First-principles data

In2GaAl3P6 [P3m1] by GGA-PBE -> theoretical E_gap 1.13 eV
rhombohedral Fe3Au3O8 [R32], (0001) biaxial strain, ε = -2% by GGA-PBE -> a-axis length 7.669 angstrom, lattice constant c 10.06 angstrom, mass density 8.620 g/cm^3, mean nearest-neighbour (NN) spacing 1.903 angstrom, smallest first-neighbour distance of iron 1.820 angstrom, maximum first-shell bond length around iron 1.918 angstrom
monoclinic Mn3FeNi3O8 [C2/m] by PBE+U -> a-axis length 10.41 angstrom, unit-cell edge length b 6.197 angstrom, lattice constant c 6.077 angstrom, conventional unit cell angle β 125.4 °
tetragonal Sr2TiRuO6 [I4/m] by SevenNet-0 (machine-learned potential) -> volume per atom 12.4 Å³ per atom
orthorhombic Y2GaPb2As [Amm2] by GGA-PBE -> volume per atom 25.8 Å³ per atom
trigonal Ge2SbAsTe5 [P3m1], (0001) biaxial strain, ε = -1.5% by rev-vdW-DF2 -> strain energy per atom 3.451 meV/atom, average in-plane stress (σxx + σyy)/2 (tensile > 0) -1.287 GPa
antiperovskite Ca3PbO [Pm-3m] by GGA-PBE -> volume per atom 23.2 Å³ per atom [lab value: volume = 22.77 Å³/atom (diffraction)]
monoclinic MgZn7O8 [Pm] by GGA-PBEsol -> electron effective mass m* 0.17 mₑ
rhombohedral PtGeO2 [R-3m] by GGA-PBEsol (remark: doubtful) -> ρλ along the c-axis 19.91 10⁻¹⁶ Ω m²
tetragonal MoGeSi [P4/mmm], (001) biaxial strain, ε = -0.75% by GGA-PBEsol -> strain component in the direction normal to (001) 0.334 %
trigonal NbMoS4 [P-3m1], (0001) biaxial strain, ε = -0.8% by GFN1-xTB (tight binding) (remark: doubtful: it relaxed to a cell whose proportions differ from the given one's by over 8%) -> near-Fermi-level density of states (DOS, window half-width ≈ 0.4 eV) 0.459 states/eV per atom, strain energy per atom 0.988 meV/atom, average in-plane stress (σxx + σyy)/2 (tensile > 0) -1.365 GPa
L12 MnPt3 [Pm-3m], at 1.5 GPa by GGA-PBE -> net magnetization 1.07 Bohr magnetons per atom [lab value: MnPt3 (Cu3Au type, Pm-3m) at ambient pressure: saturation moment per atom = 1.01 μB (0 K, ordered state)]
hexagonal RhCo [P-6m2], (11-20) biaxial strain, ε = +0.5% by MACE-MPA-0 (machine-learned potential) -> volume per atom 13.0 Å³ per atom
trigonal Ti3V3C4Si2 [P3m1] by GGA-PBEsol -> formation enthalpy -0.76 eV per atom
monoclinic RuFe [Cm], (001) biaxial strain, ε = +1% by MACE-MPA-0 (machine-learned potential) -> volume per atom 12.8 Å³ per atom
SnTi3N4Cl4 [Cmm2] by vdW-DF-cx -> formation enthalpy -1.50 eV per atom
monoclinic Ru2PtNi [P2/m], at a pressure of 5 GPa by r²SCAN -> near-Fermi-level density of states (DOS, window half-width ≈ 0.2 eV) 1.371 states/eV per atom, avg. Fermi velocity vF 3.287 10⁵ m/s
orthorhombic RuMnPtNi [Pmmm] by revPBE -> near-Fermi-level density of states (DOS, window half-width ≈ 0.2 eV) 1.078 states/eV per atom, avg. Fermi velocity vF 3.112 10⁵ m/s, spin polarisation near the Fermi level 33.25 %, highest spin moment of any atom 2.855 μ_B
tetragonal AgCuMn2Sb2 [P-4m2], +1.5% biaxial (001) strain at constant perpendicular cell length by GGA-PBE -> net magnetization 0.00 Bohr magnetons per atom
rhombohedral Y2In3Al2N7 [R3m] by GGA-PBE (remark: doubtful: it includes the strain energy of another functional's geometry) -> formation enthalpy -0.56 eV per atom
karelianite (V2O3) by r²SCAN (remark: doubtful: the cells may be in different spin or electronic states, so their differences needn't come from the stated change) -> near-Fermi-level density of states (DOS, window half-width ≈ 0.2 eV) 0.522 states/eV per atom, spin polarisation near the Fermi level 36.91 %, highest spin moment of any atom 1.232 μ_B [lab value: ordered moment = 1.2 μB (for V)]
ZrSi2O6 [C2] by AM05 -> directional harmonic mean hole mass ⟨1/mh*⟩⁻¹ 4.211 mₑ
monoclinic MgMnZnN3 [Cc], alternating spin-up and spin-down (001) planes by r²SCAN -> highest spin moment of any atom 1.670 μ_B
trigonal CdZnS2 [P3m1] by GGA-PBEsol -> electron effective mass m* 0.14 mₑ
SiO2 [Pccn], +3% biaxial strain in the (100) plane, other dimensions held by HSE06@PBE -> theoretical E_gap 7.18 eV [lab value: unstrained SiO2 (amorphous, fused silica): band gap = 9.0 eV (298 K)]
ZrSe2 [P-3m1] by MACE-MPA-0+D3(BJ) (machine-learned potential) -> single-crystal elastic constant C44 10.45 GPa, Poisson's ratio (Voigt–Reuss–Hill average) 0.192
monoclinic Fe3CoMn3 [Cm], +1% biaxial (100) strain at constant perpendicular cell length by GGA-PBEsol (remark: doubtful) -> mean nearest-neighbour (NN) spacing 2.413 angstrom, smallest first-neighbour distance of manganese 2.412 angstrom, maximum first-shell bond length around manganese 2.461 angstrom
hexagonal LiIr [P-6m2] by GGA-PBE -> near-Fermi-level density of states (DOS, window half-width ≈ 0.2 eV) 0.653 states/eV per atom, ħω_p (directional average) 6.977 eV, basal-plane Drude plasma energy ħω_p 8.538 eV, intraband plasma energy for polarisation parallel to the c axis 0.506 eV, orientationally averaged ρλ figure of merit 8.015 10⁻¹⁶ Ω m², product of resistivity and electron mean free path in the ab plane 5.361 10⁻¹⁶ Ω m²
trigonal Re2SSe3 [P3m1] by PBE+D3(BJ) -> near-Fermi-level density of states (DOS, window half-width ≈ 0.2 eV) 0.717 states/eV per atom
AlGa3B4N4Sb4 [P-6m2] by PBE+D3(BJ) -> volume per atom 17.0 Å³ per atom
cubic NaI [Fm-3m] by r²SCAN -> volume per atom 33.5 Å³ per atom [lab value: volume = 33.90 Å³/atom (diffraction)]
trigonal InGaN2 [P3m1], +1.5% strain along [1-100], no Poisson relaxation by HSE06@PBE -> theoretical direct band gap 1.261 eV [lab value: In0.5Ga0.5N (alloy, wurtzite, P63mc): band gap = 1.75 eV (film, 295 K, optical absorption)]